MACE-MPA-0 (machine-learned potential) run on CoNiGeSi [P21/m], ε_[001] = +1.5%, uniaxial finished: energy relative to the unstrained structure = 1.064 meV/atom, stress along the uniaxial loading direction (positive for tension) = 1.849 GPa
optB88-vdW run on HfCd2 [P63/mmc] finished: average DOS within approximately ±0.4 eV of the Fermi level = 0.997 states/eV per atom
PET-OMat-S (machine-learned potential) run on Ge7C5 [R3] finished: shear modulus (VRH average) = 98.83 GPa, Hill-averaged Young's modulus = 233.3 GPa, C11 = 276.6 GPa, C12 = 63.33 GPa, C13 = 19.46 GPa, C33 = 336.5 GPa
r²SCAN+D3(BJ) run on ordered Sn0.125Si0.875C [P3m1] finished: hole effective mass (harmonic mean over directions) = 0.610 mₑ
GGA-PBE run on 4H-silicon carbide, (0001)-plane biaxial strain: +4.5%, cell clamped out of plane finished: calculated minimum direct band gap = 3.101 eV; vs lab value: unstrained SiC (3C, F-43m): smallest direct gap 6.0 eV (298 K)
GGA-PBEsol run on TiCoPtCu [Pmmm] finished: formation enthalpy = -0.49 eV atom⁻¹
DFT-LDA run on Pd2Co3 [R-3m] (remark: doubtful: it includes the strain energy of another functional's geometry) finished: formation enthalpy = 0.14 eV atom⁻¹
GGA-PBE run on InGaP2 [R3m], +2% biaxial strain in the (0001) plane finished: electron band mass = 0.05 mₑ; vs lab value: InGaP2 (alloy, F-43m): electron mass 0.092 m_e (film, optically detected cyclotron resonance)